First-principles data

[r2SCAN] Lu4Zr3O12 (#2), vanadium-on-Zr substitution (site 2 of 2), 1 in 6: lattice constant a = 6.209 Å, lattice constant b = 6.270 Å, lattice constant c = 6.415 Å, mean distance from the doped site to its 6 nearest neighbours = 1.997 Å, change in volume per atom = -1.440 %
[r2SCAN] HfCrAl6 (#123): lattice constant a = 3.883 Å, lattice constant c = 8.417 Å
[HSE06] Zn4B6O13 (#217), Se-on-O substitution (Se_O) (4-fold site), 3.85% Se: lattice constant a = 7.581 Å, mean distance from the doped site to its 4 nearest neighbours = 2.299 Å, change in volume per atom = 4.650 %
[r2SCAN] Cu2Al3 (#164), Sb-on-Al substitution (Sb_Al) (6-fold site), 1 in 18: lattice constant a = 4.152 Å, lattice constant c = 5.032 Å, mean distance from the doped site to its 6 nearest neighbours = 2.650 Å, change in volume per atom = 3.378 %
[r2SCAN] BaAg2SnS2Se2 (C2), I substituting for Se, 1 in 8: lattice constant a = 10.80 Å, lattice constant b = 7.447 Å, lattice constant c = 7.052 Å, mean distance from the doped site to its 2 nearest neighbours = 2.975 Å, change in volume per atom = 1.402 %
[r2SCAN] KRhO2 (#166): lattice constant a = 3.200 Å, lattice constant c = 17.09 Å
[r2SCAN] YNi4ZnSn2 (#166): lattice constant a = 4.217 Å, lattice constant c = 24.70 Å, density = 8.204 g/cm³, mean distance to the nearest neighbour = 2.525 Å, shortest distance between two atoms = 2.376 Å
[r2SCAN] Ti2AlO5 (#63): lattice constant a = 3.766 Å, lattice constant b = 9.481 Å, lattice constant c = 9.657 Å, density = 3.905 g/cm³, mean distance to the nearest neighbour = 1.889 Å, shortest distance between two atoms = 1.837 Å
[r2SCAN] In3NAsSb (#44), P-on-N substitution (P_N), 1 in 5: lattice constant a = 4.203 Å, lattice constant b = 4.216 Å, lattice constant c = 17.70 Å, mean distance from the doped site to its 4 nearest neighbours = 2.673 Å, change in volume per atom = 3.119 %
[r2SCAN] Ba2Si (#62), As-on-Si substitution (As_Si), 1 in 8: lattice constant a = 8.428 Å, lattice constant b = 5.380 Å, lattice constant c = 10.16 Å, mean distance from the doped site to its 9 nearest neighbours = 3.592 Å, change in volume per atom = -0.654 %
[PBEsol] β-FeSi2: lattice constant a = 9.782 Å, lattice constant b = 7.708 Å, lattice constant c = 7.746 Å [expt.: a = 9.879, b = 7.801, c = 7.837 Å (polycrystal, 295 K, powder X-ray diffraction, on the paper's own axes)]
[r2SCAN] Cs2PbZn2S4 (C2/m): lattice constant a = 15.96 Å, lattice constant b = 4.097 Å, lattice constant c = 8.165 Å
[r2SCAN] ordered Hf0.75Ti0.25C (#47): lattice constant a = 3.231 Å, lattice constant b = 4.573 Å, lattice constant c = 6.456 Å
[PBEsol] PbFCl-type CeOCl (P4/nmm): lattice constant a = 3.972 Å, lattice constant c = 6.819 Å [expt.: a = 4.087, c = 6.854 Å (diffraction)]
[r2SCAN] MgYbGa4 (P-6m2): lattice constant a = 4.353 Å, lattice constant c = 6.927 Å, density = 6.957 g/cm³, mean distance to the nearest neighbour = 2.689 Å, shortest distance between two atoms = 2.591 Å
[r2SCAN] B2 IrAl, Sb-on-Al substitution (Sb_Al), 1 in 16: lattice constant a = 3.016 Å, mean distance from the doped site to its 8 nearest neighbours = 2.645 Å, change in volume per atom = 2.235 %
[r2SCAN] WRuNi2 (#123): lattice constant a = 3.634 Å, lattice constant c = 3.782 Å
[rVV10] TaSnS4 (C2/m): lattice constant a = 23.67 Å, lattice constant b = 3.609 Å, lattice constant c = 6.618 Å, density = 5.221 g/cm³, mean distance to the nearest neighbour = 2.509 Å, β of the conventional cell = 105.7 °
[r2SCAN] CuGa3As2Se2 (P-4m2): lattice constant a = 3.980 Å, lattice constant c = 11.27 Å
[r2SCAN] Ta6Mo (#166), Zr-on-Ta substitution (Zr_Ta) (next to 3 Mo and 11 Ta), 1 in 24: lattice constant a = 4.664 Å, lattice constant c = 19.84 Å, mean distance from the doped site to its 14 nearest neighbours = 3.065 Å, change in volume per atom = 0.770 %
[HSE06] B-Ta2O5 (C2/c), Na substituting for Ta, 1 in 8: lattice constant a = 13.03 Å, lattice constant b = 4.942 Å, lattice constant c = 5.610 Å, mean distance from the doped site to its 6 nearest neighbours = 2.251 Å, change in volume per atom = 4.633 %
[r2SCAN] MnFe2Ni2 (R-3m), Ga substituting for Fe, 1 in 14: lattice constant a = 4.107 Å, lattice constant c = 12.25 Å, mean distance from the doped site to its 8 nearest neighbours = 2.476 Å, change in volume per atom = 0.488 %
[r2SCAN] CdZn7S5Se3 (#156), N-on-S substitution (N_S) (site 2 of 5), 1 in 15: lattice constant a = 3.879 Å, lattice constant c = 25.72 Å, mean distance from the doped site to its 4 nearest neighbours = 2.027 Å, change in volume per atom = -2.197 %
[PBEsol] Sc2IrNi3 (R-3m), Lu substituting for Sc, 1 in 8: lattice constant a = 4.833 Å, lattice constant c = 12.51 Å, mean distance from the doped site to its 16 nearest neighbours = 2.938 Å, change in volume per atom = 0.827 %
[r2SCAN] MgCdSeTe (#160), Bi-on-Cd substitution (Bi_Cd), 1 in 16: lattice constant a = 4.425 Å, lattice constant c = 21.98 Å, mean distance from the doped site to its 4 nearest neighbours = 3.003 Å, change in volume per atom = 0.855 %
[r2SCAN] Y4FeGe8 (Pmm2): lattice constant a = 3.949 Å, lattice constant b = 4.104 Å, lattice constant c = 16.48 Å
[r2SCAN] Ca2Ir4InGe3 (#21): lattice constant a = 5.945 Å, lattice constant b = 5.949 Å, lattice constant c = 10.56 Å
[PBEsol] Pd9NiSn2 (P4/mmm), Cd substituting for Pd (site 2 of 4), 2.78% Cd: lattice constant a = 3.934 Å, lattice constant c = 11.72 Å, mean distance from the doped site to its 12 nearest neighbours = 2.841 Å
[r2SCAN] hexagonal V5Si3, As-on-Si substitution (As_Si), 1 in 12: lattice constant a = 7.116 Å, lattice constant c = 4.812 Å, mean distance from the doped site to its 11 nearest neighbours = 2.610 Å, change in volume per atom = 0.491 %
[HSE06] NiAs-type MgTe (#194), Si-on-Mg substitution (Si_Mg), 4.17% Si: lattice constant a = 4.193 Å, lattice constant c = 6.845 Å, mean distance from the doped site to its 6 nearest neighbours = 2.935 Å, change in volume per atom = -0.145 %
[r2SCAN] α-quartz SiO2 (P3221): lattice constant a = 4.925 Å, lattice constant c = 5.423 Å, density = 2.627 g/cm³, mean distance to the nearest neighbour = 1.612 Å, mean distance from Si to its 4 nearest neighbours = 1.615 Å [expt.: a = 4.91, c = 5.371 Å (α-quartz, polycrystal, natural mineral in ore, XRD Rietveld refinement), density = 2.66 g/cm³ (quartz, amethyst variety)]
[r2SCAN] cementite-type Fe3B: lattice constant a = 5.491 Å, lattice constant b = 6.700 Å, lattice constant c = 4.324 Å, density = 7.447 g/cm³, mean distance to the nearest neighbour = 2.101 Å, mean distance from Fe to its 2 nearest neighbours = 2.119 Å [expt.: a = 5.43, b = 6.66, c = 4.45 Å (polycrystal, X-ray and electron diffraction, on the paper's own axes); Fe3B (phase not stated): density = 7.383 g/cm³ (X-ray)]